Computed values

HSE06 hybrid DFT predicts that Ba2O6SnTi in P4/mmm, no. 123 (+4.5% (001) biaxial strain) has a calculated band gap of 2.53 eV.
HSEsol predicts that S2TeZn3 in I-4m2, no. 119 ((001) biaxial strain, ε_∥ = -4.5%, ε_⊥ = 0) has a calculated band gap of 2.00 eV.
HSE06@PBE predicts that Mg3HgS2Se2 in Pmm2 has a calculated band gap of 2.16 eV.
r2SCAN meta-GGA gives Li3Y in Fm-3m, no. 225 a calculated band gap of 0.00 eV.
r2SCAN meta-GGA gives cubic perovskite Br3CdCs a calculated band gap of 1.39 eV. As measured, Br3CdCs (P63/mmc) has an optical gap of 4.1 eV (experimental value quoted from earlier work).
HSE06@PBE gives BaGeHgSe4 in Ama2, no. 40 (strained +5.4% in shear between [001] and [010]) a calculated band gap of 2.20 eV. Measurements on unstrained BaGeHgSe4 (orthorhombic, Ama2) find a band gap of 2.49 eV.
GW (G0W0@PBEsol) gives GeO4Ti in Cmmm, no. 65 ((100) biaxial strain, ε_∥ = +2%, ε_⊥ = 0) a calculated band gap of 2.60 eV.
TPSS predicts that WNbCN in Pm has a calculated band gap of 0.00 eV.
GGA-PBE predicts that BGaSb2 in R3m, no. 160 (at the lattice parameters of InBSb2) has a calculated band gap of 0.00 eV.
HSE06 hybrid DFT predicts that BrMn2Sb in P3m1, no. 156 has a calculated band gap of 0.00 eV.
GGA-PBEsol gives TiTa2NbN4 in P2/m a calculated band gap of 0.00 eV.
GW (G0W0@PBE) predicts that Ti2SiGeO8 in Imm2 has a calculated band gap of 3.14 eV.